Simulation summary

Calculations on NaBiTeSe [P3m1] (P3m1 chemical order, 67% hetero-pairs) with HSE06@PBE yield a computed band gap of 1.4 eV. Calculations on CoPd₃Ni₂ [C2/m] (-3% uniaxial strain parallel to [001]) with LDA yield a computed band gap of 0.0 eV. Calculations on PtMn₃ [Pm3̄m] with WC (remark: not the ground state) yield a computed band gap of 0.0 eV. In experiments on it, the band gap is 0 eV (cubic L1_2, metallic, no gap). With GGA-PBEsol, we obtain for Mg₂HgS₃ [P3m1] (keeping the Cd₂HgS₃ lattice) a computed band gap of 0.6 eV. With GGA-PBEsol, we obtain for Pt₂Pb₇Sn [Cm] (+1% (001) biaxial strain) a computed band gap of 0.0 eV. Calculations on Zr₃SiO₈ [P4/mmm] with HSEsol yield a computed band gap of 1.8 eV. With PBE0@PBE, we obtain for Sr₃Sn₂O₇ [Cmcm] a computed band gap of 4.7 eV. Calculations on MgZnNF [P6̄m2] with PBE+D3 yield a computed band gap of 0.0 eV. With PBE0, we obtain for AlGaO₃ [R3c] (+2.4% (0001) biaxial strain) a computed band gap of 6.3 eV. Measurements on AlGaO3 (alloy, R-3c) find a band gap of 6.45 eV (film, XPS energy-loss onset). With GGA-PBEsol, we obtain for ordered Ga₀.₇₅Al₀.₂₅P [P3m1] (keeping the Ga₃AlAs₄ lattice) a computed band gap of 1.0 eV. With GW (G₀W₀@LDA), we obtain for ScNbO₄ (scandium orthoniobate) [Cmmm] a computed band gap of 3.6 eV. Experiment gives ScNbO4 (monoclinic wolframite-type, P2/c) a band gap of 4.8 eV (powder, UV-vis diffuse reflectance). Calculations on ordered CaHf₀.₅Zr₀.₅O₃ [P4/mmm] with mBJ yield a computed band gap of 4.5 eV. Calculations on LaLuAl₂O₆ [P4/mmm] with GGA-PBE yield a computed band gap of 3.3 eV. Calculations on Mo₃Ni₂Si₁₀ [I4/mmm] (keeping the Co₃Ni₂Si₁₀ lattice) with LAK yield a computed band gap of 0.0 eV. Calculations on TiSi₄C₅ [I4̄m2] with GFN1-xTB (tight binding) yield a computed band gap of 0.7 eV. Calculations on ordered Sn₀.₅Si₀.₅C [P3m1] (-2% uniaxial strain parallel to [0001]) with HSE06@PBE yield a computed band gap of 1.6 eV. With r²SCAN, we obtain for tetragonal Ruddlesden-Popper Sr3Hf2O7 [I4/mmm] (at 1.5 GPa) a computed band gap of 4.3 eV. Calculations on ordered In₀.₅Ga₀.₅S₀.₅Se₀.₅ [R3m] with rSCAN yield a computed band gap of 0.9 eV. With GGA-PBEsol, we obtain for Pb₂TiSnO₆ [P4/mmm] (P = 3 GPa) a computed band gap of 1.8 eV. Calculations on ordered Sb₂Se₁.₅Te₁.₅ [Pmn2₁] (under biaxial strain of +1% in the (010) plane, other dimensions fixed) with HSE06@PBE yield a computed band gap of 0.7 eV. When unstrained Sb2Se1.5Te1.5 (alloy) is measured, the optical gap is 0.09 eV (optical properties). With GGA-PBE, we obtain for ZrSnHf₂Si₄O₁₆ [Immm] (under biaxial strain of -3.6% in the (001) plane, other dimensions fixed) a computed band gap of 2.4 eV. Calculations on beta-InSe [P63/mmc] with HSE06 yield a computed band gap of 1.0 eV. As measured, it has a band gap of 1.34 eV (12 K, photoluminescence). With PBE+D3, we obtain for ordered In₀.₅Ga₀.₅P₀.₆₂₅As₀.₃₇₅ [Cm] (-0.8% uniaxial strain parallel to [010]) a computed band gap of 0.3 eV. With PBE0, we obtain for a freestanding sheet of ordered FeS₀.₅Se₀.₅ (uniaxial strain of +3% parallel to the shortest primitive vector) a computed band gap of 0.0 eV. With PBEsol0, we obtain for SbTiNbO₆ [P1̄] (+1% (001) biaxial strain) a computed band gap of 4.0 eV. With GW (G₀W₀@PBEsol), we obtain for GeSiN₂O [Cm] (-2.25% (100) biaxial strain) a computed band gap of 6.0 eV. With GW (G₀W₀@PBE), we obtain for InAl3N4 [P3m1] a computed band gap of 2.6 eV. Calculations on ZrSiC2 [P3m1] with HSE06 yield a computed band gap of 1.3 eV. With HSE06@PBE, we obtain for Pb3SnO4 [Pm] (+2% biaxial strain in the (001) plane) a computed band gap of 2.4 eV. Calculations on wurtzite CdS [P63mc] with HSE06@PBE yield a computed band gap of 2.1 eV. In the lab, it shows a band gap of 2.5 eV. With r²SCAN, we obtain for Pb₂CuZnO₄ [P4/mmm] a computed band gap of 0.0 eV. With HSE03, we obtain for a freestanding sheet of Sb₂S₃ (diantimony trisulfide) a computed band gap of 1.6 eV.